Compound, Space group, Functional, Remark, Computed bandgap energy [eV], observed
ZnAl3As3Se, "Pmn21, orthorhombic", HSEsol, -, 2.32, -
CdAl2SiN4, "Pc, monoclinic", hybrid DFT (HSE06), -, 3.72, -
ErHPo, "P-6m2, hexagonal", DFT (r2SCAN), 4f levels left out, 1.83, -
zinc-blende CdSe, F-43m, hybrid DFT (HSE06), -, 1.49, "band gap 1.7 eV (zincblende, 300 K)"
InSe (indium monoselenide), "Cc, monoclinic", hybrid DFT (HSE06), -, 1.29, "InSe (ε and β): band gap 1.25 eV (298 K, direct, approximate)"
Cs4SnO4, P21/c, hybrid DFT (HSE06), -, 3.95, -
Cd2GaAsS2, "Pmn21, orthorhombic", hybrid DFT (HSE06), -, 1.20, -
MgZnO2, "P-4m2, tetragonal", DD-r2SCANH with spin-orbit coupling, -, 5.13, "MgZnO2 (alloy, P63mc): band gap 4.5 eV (film)"
ScInMoO6, "Pbcn, orthorhombic", r2SCANh, -, 3.14, -
K2Cu4Si3Te9, "Im-3, cubic", hybrid DFT (HSE06), -, 0.51, -
HfB2O5, "P31, trigonal", DFT (r2SCAN), -, 4.77, -
Be2Ge5N8, Pnma, hybrid DFT (HSE06), -, 3.95, -
NiGe5As4, "I-4, tetragonal", hybrid DFT (HSE06), -, 0.00, -
Pb3W2O9, R-3m, DD-r2SCANH with spin-orbit coupling, -, 3.90, -
Mg3Si(BO3)2(CO3)2, "R-3, rhombohedral", hybrid DFT (HSE06), -, 6.97, -
HgZn3Si4As8, P-4, r2SCANh, -, 1.81, -
KNaCu6S4, C2/m, hybrid DFT (HSE06), -, 1.46, -
Cd2SbAs, P21/c, hybrid DFT (HSE06), -, 0.39, -
Na4Li3Se, "P4/nmm, tetragonal", DFT (r2SCAN), -, 0.00, -
Cs2O (caesium oxide), "P42/mnm, tetragonal", DFT (r2SCAN), -, 0.33, Cs2O (R-3m): band gap 2.0 eV (approximate)
Ag6Ge6Sb5AsSe18, "P1, triclinic", DFT (r2SCAN), -, 1.02, -
HgS (mercuric sulfide), "Pnma, orthorhombic", hybrid DFT (HSE06), -, 2.51, "HgS (red HgS, P3121): band gap 2.1 eV"
BaPTe3, "P21/c, monoclinic", hybrid DFT (HSE06), -, 1.84, -
KBa2V4Si2N11, "P4bm, tetragonal", DFT (r2SCAN), -, 1.02, -
SbSe2, "C2/m, monoclinic", DD-r2SCANH with spin-orbit coupling, -, 1.11, -
zinc blende lithium fluoride, "F-43m, cubic", DD-r2SCANH, -, 14.56, "LiF (NaCl structure, Fm-3m): band gap 13.6 eV"
Na4GaAlTa2O10, "Pmc21, orthorhombic", an optimally tuned hybrid with spin-orbit coupling, -, 5.17, -
NaNbTe2, P63/mmc, hybrid DFT (HSE06), -, 0.81, -
Ba2AuP, "Cmcm, orthorhombic", hybrid DFT (HSE06), -, 0.66, -
Li2SiS3, "Imm2, orthorhombic", hybrid DFT (HSE06), -, 2.60, -
RbTeO3, "C2/c, monoclinic", hybrid DFT (HSE06), -, 1.83, -
ZnCo2O4, Fd-3m, DD-r2SCANH with spin-orbit coupling, -, 3.86, "ZnCo2O4 (Fd-3m): optical gap 2.26 eV (film, optical transmission)"